First-principles data

Crystal; Symmetry; Case; lab value; Method; Remark; Result
InNbO4; P-4m2; -; -; DFT-r2SCAN; -; computed smallest direct gap 2.720 eV
trigonal TaNBr; P-3m1; +3% (0001) biaxial strain; -; PBE+D3(BJ); -; "lattice constant a 3.304 Å; lattice constant c 22.95 Å; density 8.418 g/cm³; mean distance to the nearest neighbour 2.358 Å; shortest distance from Br to its first shell of neighbours 2.682 Å; longest distance from Br to its first shell of neighbours 3.304 Å"
monoclinic ordered Mg0.75Zn0.25O; C2/m; +0.5% (001) biaxial strain; -; DFT-PBE; -; volume 9.8 Å³ per atom
YCoO3; Pnma; -; -; PBE+U; -; energy of formation -2.65 eV per atom
tetragonal Co3Ni3Cd2C2; P4mm; +0.5% (110) biaxial strain; -; DFT (LDA); -; computed band gap 0.00 eV
tetragonal GdCuAl3; I4mm; -; -; MACE-MPA-0 (machine-learned potential); -; volume 18.5 Å³ per atom
hexagonal Nb4C3Hf; P63/mmc; under biaxial strain of +3% in the (0001) plane, other dimensions fixed; -; DFT-PBEsol; -; "mean distance to the nearest neighbour 2.342 Å; shortest distance from Nb to its first shell of neighbours 2.190 Å; longest distance from Nb to its first shell of neighbours 2.273 Å"
rhombohedral V2MnCoBi2; R3m; -; -; DFT-PBE; -; "elastic constant C33 178.8 GPa; elastic constant C44 49.87 GPa"
cubic ScZn2SbO6; Fm-3m; -; -; DFT-PBE; -; volume 12.7 Å³ per atom
orthorhombic ordered Cd0.25Zn0.75Se; Amm2; -; -; DFT-PBE; -; "density 5.185 g/cm³; mean distance to the nearest neighbour 2.505 Å; lattice constant a 4.126 Å; lattice constant b 8.272 Å; lattice constant c 11.72 Å; mean distance from the Se site to its 4 nearest neighbours 2.534 Å"
orthorhombic AlB2N3; Imm2; -; -; DFT-PBE; -; static permittivity 9.0
2H-NbS2; -; at 2 gigapascals; NbS2 (3-layer polytype, R3m) at ambient pressure: highest zone-centre phonon = 450 cm⁻¹ (Raman spectroscopy); GFN1-xTB (tight binding); without LO-TO splitting; top optical phonon 356 cm⁻¹
orthorhombic MgCoO2; Pmn21; -; -; rigid-ion Morse (force field); not the ground state; bulk modulus 117 GPa
monoclinic ordered Zr0.75Ti0.25Si; Pm; -; -; DFT (LDA); doubtful: it includes the strain energy of another functional's geometry; energy of formation -0.96 eV per atom
trigonal Mg3SiSe; P3m1; -; -; DFT (LDA); -; computed band gap 0.00 eV
monoclinic ScGa2PO7; Cm; -0.75% uniaxial strain parallel to [010]; -; DFT (LDA); -; "energy relative to the unstrained cell 0.284 meV/atom; uniaxial stress, positive in tension -0.794 GPa"
orthorhombic GaIn3As3Sb; Pmm2; -; -; MACE-MPA-0 (machine-learned potential); -; "shear modulus (Hill average) 20.85 GPa; Young's modulus (Hill average) 54.85 GPa; Poisson's ratio (Hill average) 0.315; Vickers hardness (empirical estimate) 3.148 GPa; longitudinal speed of sound in a polycrystal 3.817 km/s; transverse speed of sound in a polycrystal 1.982 km/s"
cubic ZrNbF6; Fm-3m; -; -; DFT-r2SCAN; -; density of states within about 0.2 eV of the Fermi level 1.095 states/eV per atom
tetragonal Sr2TiZrO6; P4/mmm; -; -; DFT-PBEsol; -; "lattice constant a 5.653 Å; lattice constant c 4.034 Å; density 5.285 g/cm³; mean distance to the nearest neighbour 2.138 Å; shortest distance from Sr to its first shell of neighbours 2.827 Å; longest distance from Sr to its first shell of neighbours 2.840 Å"
monoclinic ordered In0.125Al0.875N; Cm; -; -; PBEsol+D3; -; computed smallest direct gap 2.600 eV
orthorhombic Pb3ZrTi2O9; Cmm2; at 2.5 gigapascals; -; PET-OMAD-S (machine-learned potential); without LO-TO splitting; top optical phonon 750 cm⁻¹
orthorhombic IrCo3; Cmmm; -; -; RPBE; -; computed band gap 0.00 eV
cubic BaPbO3; -; -; -; DFT-r2SCAN; doubtful; density of states within about 0.2 eV of the Fermi level 0.091 states/eV per atom
rock-salt CrN; Fm-3m; -; -; DFT-PBEsol; "not the ground state; doubtful"; net moment 0.87 μB per atom
tetragonal LaAgMo2O6; P4/mmm; at 8 gigapascals; -; MACE-MPA-0 (machine-learned potential); -; volume 12.8 Å³ per atom
trigonal HgZnSeTe; P3m1; +3% (11-20) biaxial strain; -; DFT-PBEsol; -; strain normal to the (11-20) plane -2.598 %
monoclinic FeCo2Te4; C2/m; -; -; r2SCAN+rVV10; -; "density of states within about 0.2 eV of the Fermi level 0.395 states/eV per atom; spin polarisation near the Fermi level -14.36 %; largest spin moment on one atom 2.663 μB"
cubic NbP; Fm-3m; -; -; DFT-PBEsol; -; volume 15.8 Å³ per atom
tetragonal HfWS5; I4mm; -; -; DFT-PBE; -; volume 35.0 Å³ per atom
MnNi2TiO6; R3; -; -; DFT-PBEsol; -; volume 9.4 Å³ per atom
tetragonal SrMnSO2; P4/mmm; -; -; DFT (LDA); -; "lattice constant a 3.835 Å; lattice constant c 4.534 Å; density 5.145 g/cm³; mean distance to the nearest neighbour 2.146 Å"
rock salt BaS; -; at 1 gigapascals; "BaS (cubic, Fm-3m) at ambient pressure: density = 4.25 g/cm³ (298 K); BaS (face-centered cubic, Fm-3m) at ambient pressure: a = 6.37 Å"; DFT-r2SCAN; -; "lattice constant a 6.376 Å; density 4.340 g/cm³; mean distance to the nearest neighbour 3.188 Å; shortest distance from Ba to its first shell of neighbours 3.188 Å; longest distance from Ba to its first shell of neighbours 3.188 Å; change in volume -2.093 %"